Simulation summary

GaSc2N3 (P-3m1) | GGA-PBE | formation energy: -1.2 eV per atom
marcasite-type RuSb2, +2% biaxial strain in the (001) plane | GGA-PBEsol (remark: without LO-TO splitting) | highest zone-center phonon frequency: 228 cm⁻¹
Zn2Cu (Fd-3m) | RPBE | density of states within about 0.2 eV of the Fermi level: 0.220 states/eV per atom
ScSnSbTe4, 2D form | r²SCAN | theoretical smallest direct gap: 0.635 eV
SnSiGe2 (R3m), +1% biaxial strain in the (0001) plane | GGA-PBE | strain normal to the (0001) plane: -0.395 %
BaGa2H2 (P-3m1), -3% uniaxial strain along [0001] | GGA-PBEsol | volume: 16 Å³ per atom [measured: unstrained BaGa2H2 (P-3m1): volume = 17.40 Å³/atom (diffraction)]
Hg2AsBr (R-3m) | MACE-MPA-0 (machine-learned potential) | formation energy: -0.1 eV per atom
MnGe3S2Se2 (Imm2), -3% biaxial strain in the (001) plane | MACE-MPA-0 (machine-learned potential) | energy relative to the unstrained cell: 19.84 meV/atom | mean in-plane stress, positive in tension: -5.181 GPa